First-principles data

| Crystal | Space group | Case | Functional | Remark | Result | lab value |
|---|---|---|---|---|---|---|
| MoW2S6 | - | sheet | HSE06@PBE | - | IP 5.9 eV | - |
| zinc blende germanium carbide | - | ε_biax = -2% in the (001) plane | PBEsol | - | calculated density 6.075 g/cc; mean nearest-neighbor separation 1.959 Å; shortest Ge–X distance (X in the first shell) 1.959 Å; distance from Ge to its farthest first-shell neighbor 1.959 Å; out-of-plane strain ε⊥ for the (001) orientation 1.378 % | - |
| tetragonal Fe4Ni | I4/mmm | - | MEAM (force field) | without LO-TO splitting | highest Γ-point phonon frequency 276 cm⁻¹ | - |
| monoclinic platinum diphosphide (PtP2) | C2/c | in the NiP2 lattice | HSEsol | - | calculated min. direct gap 0.552 eV | - |
| rhombohedral Zn2AsF | R3m | under 10 GPa pressure | PBEsol | - | lattice parameter a 4.129 Å; unit cell dimension c 11.37 Å; calculated density 6.666 g/cc; mean nearest-neighbor separation 2.181 Å; shortest As–X distance (X in the first shell) 2.372 Å; distance from As to its farthest first-shell neighbor 2.401 Å | - |
| Al5GaWO12 | P1 | - | SevenNet-l3i5 (machine-learned potential) | - | VRH shear modulus G 90.36 GPa; E_Hill 235.1 GPa | - |
| tetragonal cobaltous fluoride (CoF2) | P4_2/mnm | - | r²SCAN | not the ground state; doubtful | direction-averaged hole mass mh (harmonic mean) 7.255 m₀ | - |
| TiSi2O6 | C2 | +1.6% uniaxial strain along [010] | rigid-ion Morse (force field) | - | elastic strain energy 0.642 meV atom⁻¹; uniaxial stress (+ tensile, − compressive) 0.900 GPa | - |
| cubic Cs2Fe2O3 | I2_13 | - | r²SCAN | - | magnetization M 0.0 μB per atom | - |
| hexagonal TaMoN2 | P-6m2 | under 4 GPa pressure | r2SCAN+rVV10 | - | electronic density of states near the Fermi level (within about 0.2 eV) 0.383 states/eV per atom | - |
| tetragonal LaYScAlO6 | I-4 | in the LaBiScAlO6 lattice | PBE | - | calculated bandgap energy 3.5 eV | - |
| Ga | Cmce | - | PBEsol | without LO-TO splitting | highest Γ-point phonon frequency 240 cm⁻¹ | highest zone-centre phonon = 246 cm⁻¹ (Raman scattering) |
| orthorhombic Co3Cu3Ni2 | Pmm2 | in the Co3Pd3Ni2 lattice | PBEsol | - | magnetization M 0.8 μB per atom | - |
| 1T-hafnium(IV) sulfide | P-3m1 | under biaxial strain of +1% in the (0001) plane, other dimensions fixed | HSE06 | - | calculated min. direct gap 2.695 eV | - |
| SnHgSe2 | - | sheet | r²SCAN | - | direction-averaged hole mass mh (harmonic mean) 0.770 m₀ | - |
| Nd2O2Se | P-3m1 | - | PBEsol | not the ground state | calculated density 7.215 g/cc; mean nearest-neighbor separation 2.454 Å; lattice parameter a 3.918 Å; unit cell dimension c 6.917 Å; avg. NN distance at the Nd site (4 neighbors) 2.333 Å | a = 3.975, c = 6.985 Å (diffraction) |
| monoclinic Cs2V2O5F2 | C2/c | - | PBE+U | - | cell volume per atom 23 Å^3/atom | - |
| GeSb2Te4 | - | sheet | PBE | - | calculated min. direct gap 0.535 eV | - |
| CdSn3O4 | - | sheet, +2% uniaxial strain in its plane, at right angles to a shortest lattice vector, other dimensions held | HSE06@PBE | doubtful | IP 5.1 eV | - |
| monoclinic Ti3PtSi4 | Pm | ε_biax = -0.8% in the (001) plane | PBEsol | - | electronic density of states near the Fermi level (within about 0.2 eV) 0.622 states/eV per atom; elastic strain energy 1.210 meV atom⁻¹; avg. in-plane stress (+ = tension) -1.560 GPa | - |
| MoSnS2Te2 | P-6m2 | at 4.5 GPa | rev-vdW-DF2 | - | relative change in volume ΔV/V0 -7.988 % | - |
| GdFe2Sb2 | I4/mmm | - | PBE | - | formation energy from the elements -0.2 eV per atom | - |
| cubic LiMgPtSn | F-43m | - | PBEsol | - | elastic stiffness c44 76.30 GPa; Poisson's ratio (Hill) 0.298; vL (polycrystal) 4.273 km/s; polycrystalline transverse sound velocity 2.293 km/s; ΘD (elastic) 299.4 K | - |
| rhombohedral GaAlAsSb | R3m | - | PBE+D4 | - | formation energy from the elements -0.2 eV per atom | - |